DFT results

| formula | space group | case | experiment | theory | remark | result |
|---|---|---|---|---|---|---|
| cubic cesium cadmium chloride | - | (001) plane strained biaxially by +3% | unstrained CsCdCl3 (P63/mmc): optical gap 4.75 eV (optical absorption) | GW (G0W0 from PBE) | - | theoretical electronic band gap 3.6 eV |
| fluorite-type nickel disilicide | - | -1% uniaxial deformation along [110] | - | PET-MAD-S 1.6 (machine-learned potential) | - | lowest zone-center optical phonon frequency (negative if imaginary) 322.4 cm^-1 |
| rock-salt cesium chloride | - | - | - | PW91 | doubtful | directionally averaged hole effective mass (harmonic mean) 1.851 m_0 |
| KTlAl2F8 | Cmmm | +2% biaxial strain in the (001) plane | - | PET-OMat-S (machine-learned potential) | - | average volume per atom 15 Å³ per atom |
| In4GaAl2As7 | R3m | on the lattice of In4GaAl2P7 | - | GGA-PBE | - | mean nearest-neighbor separation 2.465 angstrom; As-site bond length averaged over the 4 nearest neighbours 2.499 angstrom |
| Ti$_{2}$NbTa$_{2}$C$_{5}$ | C2/m | (100) biaxial strain, ε$_{∥}$ = +2.25%, ε$_{⊥}$ = 0 | - | GGA-PBE | - | N(E) within ~0.2 eV of E$_{F}$ 0.349 states/eV per atom; energy difference ΔE with respect to the unstrained lattice 21.87 meV/atom; avg. in-plane stress (+ = tension) 14.30 GPa |
| ScSnSe$_{2}$I | I$\bar{4}$m2 | +1% uniaxial deformation along [001] | - | GGA-PBE | - | lowest zone-center optical phonon frequency (negative if imaginary) 23.33 cm^-1 |
| LuInTa2O8 | P2 | -1.5% biaxial strain in the (001) plane | - | GGA-PBEsol | - | average electron effective mass 2.06 m_0 |
| ordered HfS$_{0.4}$Se$_{1.6}$ | P$\bar{3}$m1 | P$\bar{3}$m1-type order, 20% pairs of dissimilar atoms | - | PBE+D3(BJ) | - | density 7.423 g cm⁻³; mean nearest-neighbor separation 2.632 angstrom; lattice constant a 3.694 angstrom; cell parameter along the c axis 30.07 angstrom |
| CuInTe2 | I-42d | - | volume 29.33 Å³/atom (diffraction) | PET-MAD-S 1.6 (machine-learned potential) | - | average volume per atom 30 Å³ per atom |
| TaMo$_{3}$Se$_{8}$ | P$\bar{6}$m2 | - | - | PBE+D3(BJ) | - | lattice constant a 3.317 angstrom; cell parameter along the c axis 25.35 angstrom; density 7.565 g cm⁻³; mean nearest-neighbor separation 2.545 angstrom; shortest Se nearest-neighbour distance 2.535 angstrom; first-shell Se bond distance (max.) 2.574 angstrom |
| ordered Sn$_{0.2}$Si$_{0.8}$ | Cm | - | - | GGA-PBE | - | shortest Sn nearest-neighbour distance 2.564 angstrom; first-shell Sn bond distance (max.) 2.618 angstrom |
| W$_{3}$VSe$_{8}$ | P3m1 | - | - | HSEsol | - | total magnetic moment per atom 0.1 μ_B/atom |
| TaOTe | Pmn2$_{1}$ | at a pressure of 2.5 GPa | - | GGA-PBEsol | - | average volume per atom 17 Å³ per atom |
| InGaSTe | Pmn21 | +3% uniaxial strain along [100], other dimensions held | - | GGA-PBEsol | - | directionally averaged hole effective mass (harmonic mean) 0.477 m_0; energy difference ΔE with respect to the unstrained lattice 4.684 meV/atom; uniaxial stress (tension positive) 2.050 GPa |
| ordered In$_{0.5}$Ga$_{0.25}$Al$_{0.25}$P | P$\bar{4}$m2 | (001) plane strained biaxially by -1% | unstrained In0.5Ga0.25Al0.25P (alloy, F-43m): band gap 2.25 eV (disordered alloy, at direct-indirect crossover composition) | r²SCAN | - | theoretical electronic band gap 1.8 eV |